Simulation summary

Calculations on Rb2O (rubidium(I) oxide) (space group I41/amd) with SevenNet-l3i5 (machine-learned potential) yield a formation energy of -0.77 eV per atom. Experiment gives Rb2O (Fm-3m) a formation enthalpy of -1.171 eV/atom (298 K, Kubaschewski thermochemical tables).
With GGA-PBEsol, we obtain for BaLa2Ir (space group R-3m) (on the lattice of BaLa2Co) an elastic constant C13 of 14.61 GPa, an elastic constant C33 of 43.95 GPa, an elastic constant C44 of 6.19 GPa, a Poisson's ratio (Hill average) of 0.334, a longitudinal speed of sound in a polycrystal of 2.375 km/s and a transverse speed of sound in a polycrystal of 1.187 km/s.
Calculations on BiGaTe3 (space group R3m) (on the lattice of BiSbTe3) with MS-PBEl (remark: doubtful: it relaxed to a cell whose proportions differ from the given one's by over 8%) yield a calculated band gap of 0.00 eV.
With PET-OMat-S (machine-learned potential), we obtain for LaRuCrSi2 (space group I-4m2) a formation energy of -0.63 eV per atom.
Calculations on LiNbRuSi (space group F-43m) with GAM (remark: without LO-TO splitting) yield a highest zone-center phonon frequency of 539 cm⁻¹.
Calculations on Ni2CuAl4 (space group I4/mmm) with GGA-PBEsol (remark: doubtful) yield a longitudinal speed of sound in a polycrystal of 6.140 km/s, a transverse speed of sound in a polycrystal of 3.387 km/s and an elastic Debye temperature of 473.4 K.
With r²SCAN, we obtain for Ti2ZrO6 (space group P-3m1) a volume of 9.8 Å³ per atom.
With GGA-PBEsol, we obtain for LiSeAsS (space group Cm) (-0.5% (100) biaxial strain) a hole mass (harmonic mean over directions) of 0.219 m_e and a median energy of the optical transitions of 1.080 eV.
With OFR2, we obtain for LaSb (lanthanum monoantimonide) (space group P4/mmm) a density of states within about 0.2 eV of the Fermi level of 0.623 states/eV per atom and a mean Fermi velocity of 3.452 10⁵ m/s.
Calculations on Al2GeS (space group I-42d) (under 4 GPa) with SCAN0 yield a calculated band gap of 2.48 eV.
Calculations on PtPdSe3S (space group P-1) (ordered P-1 structure with 42% unlike-atom pairs) with HSE06+D3(BJ) (remark: doubtful: the cells may differ in a second way, such as a distortion that only some of them made, so their differences needn't come from the stated change) yield a calculated band gap of 0.39 eV.
Calculations on HfZr2TiN2 (space group Amm2) with SCAN yield a density of states within about 0.2 eV of the Fermi level of 0.466 states/eV per atom.